Simulation summary

Calculations on ZrTaVO6 [P42nm] with r²SCAN+U and HSE06 yield a static dielectric constant ε<sub>0</sub> of 36.4.

With r2SCAN, we obtain for Ca<sub>2</sub>BiScO<sub>6</sub> [P2<sub>1</sub>/c] a static dielectric constant ε<sub>0</sub> of 22.0.

With r²SCAN and r²SCAN+rVV10, we obtain for ordered Bi<sub>2</sub>Se<sub>1.5</sub>S<sub>1.5</sub> [Pmc2<sub>1</sub>] a static dielectric constant ε<sub>0</sub> of 70.7.

Calculations on AgCd<sub>2</sub>GaS<sub>4</sub> [I-42m] with r2SCAN yield a static dielectric constant ε<sub>0</sub> of 9.1.

With r2SCAN, we obtain for NaCaVO<sub>4</sub> [Cmcm] a static dielectric constant ε<sub>0</sub> of 12.9. As measured, it has a static permittivity of 9.9 (polycrystal, 94.6% dense, Hakki-Coleman resonator).

Calculations on La<sub>2</sub>YSbO<sub>7</sub> [Imma] with r2SCAN yield a static dielectric constant ε<sub>0</sub> of 20.2.

Calculations on Ca<sub>2</sub>CuF<sub>6</sub> [Cmce] with r²SCAN and HSE06 yield a static dielectric constant ε<sub>0</sub> of 6.8.

With r2SCAN, we obtain for Ca<sub>2</sub>MgSi<sub>2</sub>O<sub>7</sub> (dicalcium magnesium disilicate) [P-42<sub>1</sub>m] a static dielectric constant ε<sub>0</sub> of 10.7. As measured, it has a static permittivity of 11.83 (in the basal plane, two-terminal capacitance at 1 MHz).

Calculations on KYSiS<sub>4</sub> [P2<sub>1</sub>] with r2SCAN yield a static dielectric constant ε<sub>0</sub> of 9.3.

Calculations on ZnCo(PO4)(OH) [P-1] with r²SCAN+U and HSE06 yield a static dielectric constant ε<sub>0</sub> of 6.2.

Calculations on CsAsOF<sub>4</sub> [P2<sub>1</sub>/c] with r2SCAN yield a static dielectric constant ε<sub>0</sub> of 5.2.

Calculations on FeGa<sub>3</sub> (iron trigallide) [P4<sub>2</sub>/mnm] with r2SCAN yield a static dielectric constant ε<sub>0</sub> of 39.7.

Calculations on Pb<sub>5</sub>Zr<sub>4</sub>TiO<sub>15</sub> (PZT 80/20) [Cm] with r2SCAN yield a static dielectric constant ε<sub>0</sub> of 48.6. When PbZr0.8Ti0.2O3 (alloy) is measured, the static permittivity is 481 (film, at 1 kHz, random orientation).

With r²SCAN and r²SCAN+rVV10, we obtain for RuBi<sub>4</sub>I<sub>2</sub> [I4/m] a static dielectric constant ε<sub>0</sub> of 19.3.

Calculations on Ca<sub>2</sub>BiVO<sub>6</sub> [Cmc2<sub>1</sub>] with r2SCAN yield a static dielectric constant ε<sub>0</sub> of 12.3. As measured, it has a static permittivity of 11.9 (by microwave resonance, on a polycrystal).

With r2SCAN, we obtain for TlScS2 [P63/mmc] a static dielectric constant ε<sub>0</sub> of 27.9.